Calculated properties

* hexagonal CrV3CN3 (P-6m2), no spin: DFT-PBE volume 8.6 Å³/atom
* tetragonal CrB: DFT-r2SCAN energy of formation -0.42 eV/atom; vs measured: CrB (orthorhombic, Cmcm): formation enthalpy = -75.4 kJ/mol
* tetragonal Cs3CrF5 (cesium chromium fluoride) (P4/mbm): r²SCAN+U net moment 0.00 μB/atom
* triclinic Cu2Hg3S2Cl6 (P-1): r²SCAN+rVV10 largest atomic moment 0.57 μB, magnetisation 0.00 T, lead of parallel spins over the best other order -1 meV per magnetic atom
* hexagonal SnNb3S6 (tin niobium sulfide) (P63/mcm): DFT-r2SCAN energy of formation -1.18 eV/atom
* orthorhombic KAlO2 (potassium aluminum oxide) (Pna21): DFT-PBE volume 15.1 Å³/atom; vs measured: KAlO2 (Pbca): volume = 14.35 Å³/atom (300 K, diffraction)
* cubic Li2AgTl intermetallic (F-43m): DFT-r2SCAN density 7.45 g/cm³, energy above competing phases -1 meV/atom, cohesive energy 2.25 eV/atom, states at Fermi level 0.31 per eV per atom
* KCaRhH6 (F-43m): DFT-r2SCAN volume 11.8 Å³/atom
* SrYRu3Si3 (P4/nmm): DFT-r2SCAN energy of formation -0.78 eV/atom
* Cs2RbAsF6 (Fm-3m): DFT-HSE06 volume 21.5 Å³/atom
* tetragonal Ag2SrO2 (silver strontium oxide) (I41/amd): DFT-PBE calculated least direct gap 1.48 eV
* monoclinic NiFeO(AsO4) (C2/c), transition: Néel: r²SCAN+U fit to orders, Monte Carlo Néel temperature by the fit to orders 174 K